{"formula": "normal spinel Mg2SnO4", "case": "under 2.5 GPa pressure", "xc": "DFT (PBEsol)", "ε(0)": 9.6, "experiment": "Mg2SnO4 (alloy, Fd-3m) at ambient pressure: static permittivity 7.6 (microwave cavity)"}
{"formula": "ZrGeO4", "sg": "Cmmm", "xc": "DFT (PBE)", "remark": "doubtful", "ε(0)": 26.8}
{"formula": "rock-salt NaBr", "sg": "Fm-3m", "case": "-2.4% (001) biaxial strain", "xc": "AM05", "ε(0)": 6.8, "experiment": "unstrained NaBr (Fm-3m): static permittivity 6.28"}
{"formula": "alpha-CsCl", "xc": "DFT (PBEsol)", "ε(0)": 8.3, "experiment": "static permittivity 7.2 (table mostly at 300 K)"}
{"formula": "ordered AlIn0.5Ga0.5O3", "sg": "R3", "xc": "DFT (PBEsol)", "ε(0)": 13.0}
{"formula": "rutile TiO2", "sg": "P4_2/mnm", "xc": "DFT (PBEsol)", "ε(0)": 445.2, "experiment": "static permittivity 90 (rutile, microwave substrate)"}
{"formula": "ordered Ge0.5Sn0.5O2", "sg": "Cmmm", "xc": "DFT (PBEsol)", "remark": "doubtful", "ε(0)": 13.6}
{"formula": "zinc-blende ZnSe", "sg": "F-43m", "case": "+1% biaxial strain in the (001) plane, other dimensions held", "xc": "DFT (PBE)", "remark": "doubtful", "ε(0)": 11.3, "experiment": "unstrained ZnSe (F-43m): static permittivity 9.1 (clamped)"}
{"formula": "ordered Mg0.5Zn0.5O", "sg": "P3m1", "case": "uniaxial strain ε = -3% along [0001]", "xc": "DFT (PBEsol)", "ε(0)": 7.7}
{"formula": "NaH", "sg": "Fm-3m", "case": "+1% biaxial strain in the (001) plane", "xc": "DFT-LDA", "ε(0)": 9.3}
{"formula": "wurtzite CuI", "case": "uniaxial strain ε = +0.8% along [0001]", "xc": "DFT (PBE)", "remark": "doubtful", "ε(0)": 7.7, "experiment": "unstrained CuI (phase not stated): static permittivity 6.5 (4 K)"}
{"formula": "BeCdSi2P4", "sg": "I-4", "case": "under 16 GPa pressure", "xc": "DFT (PBE)", "remark": "doubtful", "ε(0)": 12.1}